Simulation summary

Compound	Space group	System	Method	Remark	Result	observed
B2NP	R3m	-0.8% biaxial strain in the (0001) plane	LDA	-	lowest optical phonon frequency at Γ (imaginary shown as negative) 294.4 1/cm	-
LiIn	Pm-3m	-	PET-OMat-S (machine-learned potential)	-	polycrystalline longitudinal sound velocity 3.261 km s⁻¹; aggregate shear-wave velocity VS 1.914 km s⁻¹; θD^el 233.7 K	-
BaPbHf2O6	P4/mmm	-	SevenNet-l3i5 (machine-learned potential)	-	bulk elastic modulus 160 GPa	-
LiLaMgP2	Pmmm	-	SevenNet-0 (machine-learned potential)	doubtful: it relaxed to a cell whose proportions differ from the given one's by over 8%	Hill-averaged shear modulus GH 26.51 GPa; isotropic Young's modulus in the Voigt–Reuss–Hill (VRH) scheme 69.31 GPa	-
ordered In0.75Ga0.25Se0.5S0.5	P3m1	+1.5% biaxial strain in the (0001) plane	PBE+D3(BJ)	-	lattice constant a 3.945 Å; cell parameter along the c axis 16.13 Å; mass density 4.861 g/cm³; average distance from each atom to its closest neighbor 2.567 Å; shortest Se–X distance (X in the first shell) 2.533 Å; d_max from Se to its first coordination shell 2.642 Å	-
B3N2Sb	P-6m2	-	rev-vdW-DF2	-	mass density 4.048 g/cm³; average distance from each atom to its closest neighbor 1.907 Å; lattice constant a 2.655 Å; cell parameter along the c axis 24.49 Å; avg. NN distance at the Sb site (3 neighbors) 2.655 Å	-
ordered LuTa0.5Nb0.5O4	C2	-	PBE	-	me* 3.26 m₀	-
CaSrTi2O6	Pmm2	-1.5% biaxial strain in the (001) plane	PET-OMat-S (machine-learned potential)	-	cell volume per atom 13 Å3/atom	-
Ga3AlP4	R3m	+2.4% biaxial strain in the (0001) plane	GFN1-xTB (tight binding)	-	strain-induced change in total energy 11.38 meV atom⁻¹; ⟨σ∥⟩ (tension positive) 3.287 GPa	-
Ta2O5 (tantala)	Pbam	+1.2% biaxial strain in the (010) plane	MACE-MPA-0 (machine-learned potential)	doubtful: it relaxed to a cell whose proportions differ from the given one's by over 8%	cell volume per atom 18 Å3/atom	unstrained Ta2O5 (Pmmm): volume = 12.73 Å³/atom (diffraction)
ordered CdS0.75Se0.25	Pmm2	-	PBE	-	calculated E_gap 0.8 eV	-
cubic perovskite rubidium magnesium fluoride	Pm-3m	-	PET-MAD-S 1.6 (machine-learned potential)	-	lowest optical phonon frequency at Γ (imaginary shown as negative) 157.2 1/cm	-